Within r2SCANh, HfZr<sub>2</sub>O<sub>6</sub> (Immm) is found to have a theoretical E<sub>g</sub>^dir of 5.02 eV, a volumetric mass density of 7.77 g/cc and a decomposition energy (negative if stable) of 61 meV per atom.

Tl<sub>2</sub>HgSnSe<sub>4</sub> (I-42m) was studied in hybrid DFT (HSE06), where its theoretical E<sub>g</sub>^dir equals 1.26 eV. When it is measured, the band gap is 1.26 eV.

Y<sub>3</sub>Au<sub>3</sub>Sb<sub>4</sub> (I-43d) was studied in DFT (PBE), where its theoretical E<sub>g</sub>^dir equals 0.77 eV.

DyAgS<sub>2</sub> (R-3m) was studied in hybrid DFT (HSE06) (remark: 4f levels left out), where its theoretical E<sub>g</sub>^dir equals 3.15 eV.

Within hybrid DFT (HSE06), Cs2PdSb2 (Cmcm) is found to have a theoretical E<sub>g</sub>^dir of 1.52 eV.

Li<sub>6</sub>AlMoO<sub>7</sub>F (F-43m) was studied in hybrid DFT (HSE06), where its theoretical E<sub>g</sub>^dir equals 1.34 eV.

Within hybrid DFT (HSE06), CaBe(CO<sub>3</sub>)F<sub>2</sub> (Pma2) is found to have a theoretical E<sub>g</sub>^dir of 7.77 eV.

Within hybrid DFT (HSE06), CsLuMnSe3 (Cmcm) is found to have a theoretical E<sub>g</sub>^dir of 3.10 eV.

Fe<sub>2</sub>O<sub>3</sub> (ferric oxide) (P1) was studied in r2SCAN+U, where its theoretical E<sub>g</sub>^dir equals 1.72 eV. In experiments on Fe2O3 (corundum, R-3c), the smallest direct gap is 2.58 eV (photoelectrochemical spectral response).

CsBaRuO<sub>4</sub> (P4/nmm) was studied in DFT (r2SCAN), where its theoretical E<sub>g</sub>^dir equals 0.25 eV.

K<sub>2</sub>CuNbSe<sub>4</sub> (Fddd) was studied in hybrid DFT (HSE06), where its theoretical E<sub>g</sub>^dir equals 2.68 eV.

Within hybrid DFT (HSE06), Rb<sub>8</sub>(O<sub>2</sub>)Br<sub>6</sub> (I4/mmm) is found to have a theoretical E<sub>g</sub>^dir of 3.07 eV.

Within HSEsol, Be<sub>5</sub>Ga<sub>4</sub>B<sub>6</sub>S<sub>20</sub> (I-4) is found to have a theoretical E<sub>g</sub>^dir of 3.37 eV and a decomposition energy (negative if stable) of 14 meV per atom.

Within DFT (PBE), RbGdF<sub>4</sub> (P-6) is found to have a theoretical E<sub>g</sub>^dir of 4.15 eV.

Within DFT (r2SCAN), HfOSe (P4/nmm) is found to have a theoretical E<sub>g</sub>^dir of 1.39 eV.

AgMoF<sub>6</sub> (P4<sub>2</sub>/mcm) was studied in r2SCAN+U, where its theoretical E<sub>g</sub>^dir equals 1.57 eV.

CsAg3Se2 (C2/m) was studied in hybrid DFT (HSE06), where its theoretical E<sub>g</sub>^dir equals 0.98 eV.

Sr2ScTaO6 (I4/m) was studied in hybrid DFT (HSE06), where its theoretical E<sub>g</sub>^dir equals 5.09 eV.

TlCuZrTe<sub>3</sub> (Cmcm) was studied in HSEsol, where its theoretical E<sub>g</sub>^dir equals 0.39 eV, its volumetric mass density equals 7.52 g/cc and its decomposition energy (negative if stable) equals -13 meV per atom.

Within HSEsol, Tl2GeS3 (P-1) is found to have a theoretical E<sub>g</sub>^dir of 2.42 eV, a volumetric mass density of 6.04 g/cc and a decomposition energy (negative if stable) of -4 meV per atom. In experiments on it, the density is 5.66 g/cm³ (triclinic, directly measured density).

KCuZn<sub>2</sub>S<sub>3</sub> (P4<sub>2</sub>/mmc) was studied in hybrid DFT (HSE06), where its theoretical E<sub>g</sub>^dir equals 1.71 eV.

InCl (indium(I) chloride) (Pm-3m) was studied in HSEsol, where its theoretical E<sub>g</sub>^dir equals 1.48 eV, its volumetric mass density equals 4.73 g/cc and its decomposition energy (negative if stable) equals 76 meV per atom. In experiments on InCl (cubic, P213), the density is 4.19 g/cm³ (298 K).

Within r2SCAN+rVV10, La<sub>2</sub>CuCoO<sub>6</sub> (R-3) is found to have a theoretical E<sub>g</sub>^dir of 0.31 eV.

Be<sub>3</sub>As<sub>2</sub> (beryllium arsenide) (I-42d) was studied in r2SCANh, where its theoretical E<sub>g</sub>^dir equals 1.34 eV and its volumetric mass density equals 3.99 g/cc.

Within hybrid DFT (HSE06), KTlTe<sub>2</sub> (I-4) is found to have a theoretical E<sub>g</sub>^dir of 0.56 eV.

Within hybrid DFT (HSE06), monoclinic Sr2CdWO6 is found to have a theoretical E<sub>g</sub>^dir of 4.75 eV.

RbLiLu2O4 (R3m) was studied in r2SCANh, where its theoretical E<sub>g</sub>^dir equals 4.66 eV, its volumetric mass density equals 7.32 g/cc and its decomposition energy (negative if stable) equals 47 meV per atom.

Within hybrid DFT (HSE06), BaSrB4C4 (I422) is found to have a theoretical E<sub>g</sub>^dir of 1.16 eV.

Within r2SCAN+U, FeScO3 (Pm-3m) is found to have a theoretical E<sub>g</sub>^dir of 1.02 eV.

RbI (rubidium iodide) (Cmcm) was studied in DFT (PBE), where its theoretical E<sub>g</sub>^dir equals 3.56 eV. When RbI (rocksalt, Fm-3m) is measured, the band gap is 6.1 eV.

Within r2SCANh, Al1 Li3 S4 Zn1 (P1) is found to have a theoretical E<sub>g</sub>^dir of 4.73 eV and a volumetric mass density of 2.39 g/cc.

CsKP3 (Fmmm) was studied in HSEsol, where its theoretical E<sub>g</sub>^dir equals 1.43 eV, its volumetric mass density equals 2.88 g/cc and its decomposition energy (negative if stable) equals 1 meV per atom.